First-principles data

rhombohedral Li₂TiTeO₆ in R3, Ta_Ti center, 1/4 substitution by HSE06 (remark: doubtful: it includes the strain energy of another functional's geometry) -> substitution energy 1.26 eV
TaPd3 in P21/m by EAM (force field) -> volume 16.0 Å³ per atom [experiment: TaPd3 (I4/mmm): volume = 15.01 Å³/atom (diffraction)]
double perovskite Sr₂LuBiO₆(010) surface, thickness t = 8.9 Å by HSE06 -> surface energy 1.18 J/m²
monoclinic Hf₃Se₄Te₂ in C2/m, V_Hf (q = 0) center (next to 6 Se), 27-atom simulation cell by rVV10 -> density of states within about 0.4 eV of the Fermi level 0.472 states/eV per atom
hexagonal Y₃MnAl₃Si₂ in P6̄2m by MACE-MPA-0 (machine-learned potential) (remark: not the ground state) -> formation energy -0.62 eV per atom
trigonal IrCo(101̄0) surface in P3̄m1, thickness t = 6.9 Å by HSE06 -> density of states within about 0.2 eV of the Fermi level 0.466 states/eV per atom, spin polarisation near the Fermi level 5.79 %, largest spin moment on one atom 2.244 μB
tetragonal TiNbSn₄ in I4/mcm, Hf_Nb center, 1/4 substitution by WC -> density of states within about 0.4 eV of the Fermi level 0.730 states/eV per atom
rhombohedral La₂GeI₂ in R3̄m, As_Ge center, 1/7 substitution by DD-RSH-CAM -> largest spin moment on one atom 0.049 μB
orthorhombic PbTe₂(001) surface in Pnnm, thickness t = 7.1 Å by r²SCAN -> work function 4.47 eV
tetragonal Pt₃Pd₂(110) surface in I4/mmm, thickness t = 3.9 Å by HSEsol (remark: doubtful: it includes the strain energy of another functional's geometry) -> surface energy 2.19 J/m²
Ca₂CuFeO₃S, thin film exposing the (100) face, thickness of about 8 Å, with substitution of the outermost Fe by Co by PBEsol -> work function 4.07 eV
hexagonal V₃Se₄ in P6₃/m by r²SCAN -> formation energy -0.85 eV per atom